First-principles data

PBEsol run on LiF in Fm-3m (remark: without LO-TO splitting) finished: highest Γ-point phonon frequency = 315 1/cm [experiment: highest zone-centre phonon 305.2 cm⁻¹]
PBEsol run on Cu3Al2GaO6 in C2/m, No. 12 finished: static dielectric constant κ = 9.8
PET-OMAD-S (machine-learned potential) run on VW3N4 in P-6m2, No. 187 finished: E_form = -0.62 eV per atom
PBEsol run on rock-salt TiN (remark: without LO-TO splitting) finished: highest Γ-point phonon frequency = 536 1/cm
PET-OMAD-S (machine-learned potential) run on BeZnSe2 in R3m, No. 160, (0001) biaxial strain, ε = +0.5% finished: average volume per atom = 19.7 A^3/atom
LDA run on wurtzite AlN finished: computed electronic band gap = 4.20 eV [experiment: band gap 6.2 eV (2H, direct)]
PBE+D3(BJ) run on LaCu2 in P6/mmm finished: computed electronic band gap = 0.00 eV
GFN1-xTB (tight binding) run on B2NAs in P-4m2, No. 115, pressurized to 9 GPa finished: average volume per atom = 9.2 A^3/atom
r²SCAN+D3(BJ) run on rock-salt CsH in Fm-3m finished: computed electronic band gap = 2.64 eV [experiment: band gap 4.4 eV (at zero pressure)]
PBEsol run on cubic Laves phase YIr2 finished: electrical resistivity at 300 K = 73.4 μΩ·cm
PBEsol run on B2AsSb in P-4m2, No. 115, (001)-plane biaxial strain: +3.6%, cell clamped out of plane finished: lowest Γ-point phonon frequency excluding acoustic modes (imaginary reported as negative) = 153.8 1/cm
LDA run on YAu2Sn in Fm-3m, No. 225 finished: N(E) within ~0.2 eV of E_F = 0.307 states/eV per atom, average band velocity magnitude at E_F = 10.63 10⁵ m/s
MACE-MPA-0 (machine-learned potential) run on GaB2N2P in I-4m2, No. 119 finished: lowest Γ-point phonon frequency excluding acoustic modes (imaginary reported as negative) = 170.7 1/cm
MACE-MPA-0 (machine-learned potential) run on BaAu5 in P6/mmm finished: E_form = -0.44 eV per atom
HSE03 run on GaAlBAs3 in P3m1, No. 156, (11-20) biaxial strain, ε = +3% finished: computed electronic band gap = 0.45 eV
PBEsol run on RbLiS in P4/nmm finished: lattice parameter a = 4.366 Å, length of lattice vector c = 7.194 Å, mass per unit volume = 3.014 g/cm3, average nearest-neighbour interatomic distance = 2.777 Å [experiment: a = 4.429, c = 7.236 Å (anti-PbFCl)]
HSE06@PBE run on ZB InP finished: computed electronic band gap = 1.32 eV [experiment: band gap 1.35 eV (300 K)]
CHGNet 0.3.0 (machine-learned potential) run on PtTe in P63/mmc, No. 194 finished: average volume per atom = 22.3 A^3/atom [experiment: volume 19.93 Å³/atom (diffraction)]
HSE06 run on antifluorite Na2O finished: computed minimum direct energy gap = 3.399 eV
PBEsol run on hexagonal close-packed La, (10-10) biaxial strain, ε = -2.25% (remark: doubtful) finished: average band velocity magnitude at E_F = 3.451 10⁵ m/s
PBEsol run on Cs3LiF4 in Pm-3m finished: compression modulus = 28 GPa
r²SCAN run on Be in P63/mmc, No. 194 finished: average volume per atom = 7.9 A^3/atom [experiment: volume 8.11 Å³/atom (diffraction)]
PBEsol run on zinc-blende ZnSe in F-43m, No. 216, (001) biaxial strain, ε = -0.75% finished: average volume per atom = 22.3 A^3/atom [experiment: unstrained ZnSe (F-43m): volume 22.55 Å³/atom (diffraction)]
PBEsol run on BeTe in F-43m, No. 216, (110) biaxial strain, ε = +1.2% (remark: without LO-TO splitting) finished: highest Γ-point phonon frequency = 467 1/cm [experiment: BeTe (F-43m): highest zone-centre phonon 461 cm⁻¹ (film, Raman scattering)]
PBE+D3 run on ZnSiN2 in R-3m, No. 166 finished: reciprocal of the direction-averaged inverse hole effective mass = 0.675 m_e
PBEsol run on PtRuAgAl in I-4m2, No. 119, lattice fixed to that of TiRuAgAl finished: N(E) within ~0.2 eV of E_F = 1.050 states/eV per atom, average band velocity magnitude at E_F = 3.203 10⁵ m/s, near-E_F spin polarization = -5.22 %
vdW-DF-C09 run on Sr2InTaO6 in I4/m, No. 87 finished: computed electronic band gap = 4.14 eV [experiment: Sr2InTaO6 (P21/c): band gap 3.84 eV (powder, diffuse reflectance)]
PET-OMAD-S (machine-learned potential) run on MgZn3Se4 in Cm, No. 8 finished: compression modulus = 57 GPa
PBE run on rhombohedral AgSbTe2 finished: average band velocity magnitude at E_F = 7.329 10⁵ m/s
r²SCAN+rVV10 run on MgO in Fm-3m, +4.5% shear strain between [001] and [110] finished: computed electronic band gap = 5.55 eV [experiment: unstrained MgO (Fm-3m): band gap 7.77 eV]
PBEsol run on KLaTe2 in R-3m finished: mass per unit volume = 4.772 g/cm3, average nearest-neighbour interatomic distance = 3.284 Å, lattice parameter a = 4.646 Å, length of lattice vector c = 24.19 Å, average distance from the Te site to its 6 nearest neighbors = 3.362 Å [experiment: a = 4.66, c = 24.41 Å]
PBEsol run on BaZn in Pm-3m, No. 221 finished: λ_ep = 0.542, electronic MFP λ_e (T = 300 K) = 5.504 nm